Calculated properties

* Hf₂LuNbO₈ (I4̄): TPSSh calculated minimum vertical band gap 4.568 eV
* WC-type SZr, (101̄0)-plane biaxial strain: -2%: rMS-RPBEl volume per atom 17.5 A^3/atom [experiment: unstrained SZr (P4/nmm): volume 19.88 Å³/atom (diffraction)]
* Au₄Ti (I4/m), under uniaxial strain of -0.75% in the [100] direction: r2SCAN meta-GGA (remark: without LO-TO splitting) highest phonon wavenumber at q = 0 (without LO–TO splitting) 202 1/cm
* AsS₂Te (P1): r²SCAN+D3(BJ) hole effective mass mh* harmonically averaged over directions 0.577 m_0, VRH shear modulus G 4.64 GPa, Hill Young's modulus EH 11.72 GPa, Poisson's ratio νH in the Hill approximation 0.263, longitudinal acoustic velocity (polycrystalline average) 1.956 km s⁻¹